crystal & space group & system & theory & remark & result & experiment \\
\hline
monoclinic Mn₂Rh₂SbIn₃ & Pm, no. 6 & - & MACE-MPA-0 (machine-learned potential) & - & volume 18.4 Å^3/atom & - \\
cubic BaZrO3 & Pm-3m & +2% biaxial strain in the (111) plane, other dimensions held & PBE & - & calculated electronic band gap 2.95 eV & unstrained BaZrO3 (perovskite, Pm-3m): band gap 5.0 eV (powder, optical spectroscopy) \\
orthorhombic ZrAg₅Sn₂ & Pmm2, no. 25 & (100) plane strained biaxially by +2% & r2SCAN & - & volume 20.1 Å^3/atom & - \\
orthorhombic Ta₂O₅ & Cmmm, no. 65 & (001) plane strained biaxially by +1% & AM05 & doubtful & electron effective mass 0.40 m_e & - \\
hexagonal AlBNAs & P6̄m2, no. 187 & - & PET-MAD-S 1.6+D3(BJ) (machine-learned potential) & - & E_f -0.32 eV/atom & - \\
rhombohedral Zr₃NbC₄ & R3̄m, no. 166 & ε_biax = +2% in the (0001) plane, all other strains zero & PBEsol & - & density of states within about 0.2 eV of the Fermi energy 0.277 states/eV per atom; E_strained − E_unstrained 17.89 meV atom⁻¹; direction-averaged in-plane stress σip (positive for tension) 11.40 GPa & - \\
Ge-I & - & 3 GPa & WC & - & volume 22.1 Å^3/atom & Ge (Fd-3m) at ambient pressure: volume 22.64 Å³/atom (298 K, diffraction) \\
orthorhombic CoPdGe₂ & Pmn2₁, no. 31 & under uniaxial strain of +3% in the [100] direction & LDA & - & volume 14.1 Å^3/atom & - \\
BVO4 & I-4 & +1.6% uniaxial strain along [110], other dimensions held & PBEsol & - & lowest zone-centre optic mode frequency (negative when imaginary) 61.61 cm⁻¹; mean high-frequency relative permittivity 3.535; directionally averaged long-wavelength refractive index 1.880 & - \\
cubic ZrSi & Fm3̄m, no. 225 & - & LDA & - & incompressibility 127 GPa & - \\
hexagonal GeTiO₄ & P6₃, no. 173 & - & SCAN & doubtful & direction-averaged hole mass mh (harmonic mean) 2.946 m_e & - \\
MoNbN2 & I41/amd & - & MACE-MPA-0 (machine-learned potential) & - & E_f -0.47 eV/atom & - \\